{"compound": "Si: silicon with 3 B added and 1 Si removed, in charge state −1, structure 24051c", "method": "Our DFT code (PBEsol)", "energy relative to the starting structure [eV]": 0.51}
{"compound": "Cs2Zn5O6", "space_group": "P-4m2", "system": "(111) surface", "method": "r2SCAN+rVV10", "surface energy [J/m^2]": 0.7}
{"compound": "ScMg2", "space_group": "Cmcm", "method": "r2SCAN", "crystallographic density Dx [g/cm³]": 2.22, "ΔE vs. competing phases [meV/atom]": 74, "E_coh [eV/atom]": 2.44, "total DOS at the Fermi energy [per eV per atom]": 0.72}
{"compound": "Cs₂Pd₂Pt", "space_group": "No. 156", "method": "r2SCAN", "net spin moment [μB per atom]": 0.0}
{"compound": "TlPO₄", "space_group": "No. 62", "method": "r2SCAN", "computed minimum direct band gap [eV]": 1.92}
{"compound": "NiCuAl₂", "space_group": "No. 225", "system": "(110) surface", "method": "RPBE", "RPBE adsorption energy of Cl [eV]": -0.72, "DFT-RPBE OH adsorption energy [eV]": -0.45, "RPBE-calculated ΔE_ads(Cl) − ΔE_ads(OH) [eV]": -0.27}
{"compound": "Sb in Ag at 370 °C and −0.5 GPa", "method": "PBEsol", "remark": "positive pressure is hydrostatic tension", "solute-vacancy binding energy Eb [eV]": 0.225, "migration barrier for solute–vacancy exchange [eV]": 0.515, "attempt frequency [THz]": 2.10}
{"compound": "MgAgAs", "space_group": "No. 216", "system": "(111) surface", "method": "PBE", "surface energy [J/m^2]": 0.5}
{"compound": "Sr₂ScTaO₆", "space_group": "No. 14", "method": "r2SCAN", "mean atomic volume [Å3/atom]": 13}
{"compound": "K₂ZrF₆", "space_group": "No. 31", "method": "r2SCAN", "crystallographic density Dx [g/cm³]": 3.16, "ΔE vs. competing phases [meV/atom]": 27, "E_coh [eV/atom]": 5.08, "experimental value": "K2ZrF6 (C2/c): density = 3.58 g/cm³ (293 K)"}
{"compound": "Er₂NiBi₂", "space_group": "No. 115", "method": "r2SCAN", "crystallographic density Dx [g/cm³]": 10.57, "ΔE vs. competing phases [meV/atom]": 40, "total DOS at the Fermi energy [per eV per atom]": 0.12}
{"compound": "Al2AsSb on Ge3Sn at −1.2% strain, cation first", "method": "Our DFT code (PBE)", "remark": "positive if it keeps its carrier in the second material", "valence band offset (VBO) [eV]": 0.989, "ΔECB [eV]": 0.473}
{"compound": "BaAu2", "space_group": "P6/mmm", "system": "(0001) surface, another cut", "method": "PBE", "surface energy [J/m^2]": 0.7}
{"compound": "LaIr2B2", "space_group": "Fddd", "method": "PBE", "net spin moment [μB per atom]": 0.0}
{"compound": "AuSe", "space_group": "No. 69", "method": "r2SCAN+D4", "net spin moment [μB per atom]": 0.0}
{"compound": "Zr impurity in Al at 520 °C and +1 GPa", "method": "PBEsol energies in the five-frequency model", "remark": "positive pressure is hydrostatic tension", "Arrhenius activation energy of the solute diffusivity [eV]": 1.85}
{"compound": "PdAsTe", "space_group": "P213", "method": "PBE", "crystallographic density Dx [g/cm³]": 7.83, "ΔE vs. competing phases [meV/atom]": 23, "E_coh [eV/atom]": 3.33, "total DOS at the Fermi energy [per eV per atom]": 0.52}
{"compound": "NaVO2(OH)2", "space_group": "P212121", "method": "r2SCAN", "E_form [eV/atom]": -1.9}
{"compound": "Ca₂CuZn₂P₃", "space_group": "No. 194", "method": "r2SCAN+rVV10", "computed energy band gap [eV]": 0.4}
{"compound": "LiTlSO₄", "space_group": "No. 173", "method": "DD-r2SCANH with spin-orbit coupling", "DD-r²SCANH direct–fundamental gap difference Eg,dir − Eg [eV]": 0.12}
{"compound": "Sr₂NBr", "space_group": "No. 166", "system": "selenium substituting for bromine", "method": "the study of a defect (r2SCAN, against HSE06's band edges, with one trapped carrier's self-interaction removed)", "energy of formation of the defect with the Fermi energy at the gap centre, in the growth limit that favours it [eV]": 0.69, "defect-related photoluminescence (PL) peak energy [eV]": 1.84, "classical capture barrier height in the configuration coordinate diagram [eV]": 1.99}
{"compound": "LaZn2", "space_group": "Imma", "method": "r2SCAN", "crystallographic density Dx [g/cm³]": 6.78, "ΔE vs. competing phases [meV/atom]": -46, "E_coh [eV/atom]": 2.69, "total DOS at the Fermi energy [per eV per atom]": 0.84}
{"compound": "F–Si–Si–H surface dimer", "method": "VASP (PBE, half hole)", "Si 2p chemical shift for the right-hand atom [eV]": 0.19}
{"compound": "NaBaSb", "space_group": "No. 189", "method": "HSE06", "computed minimum direct band gap [eV]": 1.37}
{"compound": "SrAl4", "space_group": "I4/mmm", "method": "r2SCAN+rVV10", "mean atomic volume [Å3/atom]": 22}
{"compound": "vacancy-ordered double perovskite Rb₂PtBr₆", "method": "r2SCAN+rVV10", "mean atomic volume [Å3/atom]": 31}
{"compound": "La₂Hf₂O₇ pyrochlore", "method": "r2SCAN+rVV10", "mean atomic volume [Å3/atom]": 14}
{"compound": "ThTc₂", "space_group": "No. 166", "method": "PBE", "mean atomic volume [Å3/atom]": 20}
{"compound": "Th2Si3Te", "space_group": "Ama2", "method": "r2SCAN+rVV10", "mean atomic volume [Å3/atom]": 24}
{"compound": "LaTeF", "space_group": "P63/mmc", "method": "HSE06", "computed minimum direct band gap [eV]": 1.65}
{"compound": "YSb2O4Cl", "space_group": "P4/mmm", "method": "r2SCAN", "crystallographic density Dx [g/cm³]": 5.73, "ΔE vs. competing phases [meV/atom]": 29, "E_coh [eV/atom]": 4.94}
{"compound": "LaCoO3", "space_group": "R-3c", "method": "r2SCAN", "E_form [eV/atom]": -2.5, "experimental value": "formation enthalpy = -1232 kJ/mol (powder, 298.15 K, acid solution calorimetry)"}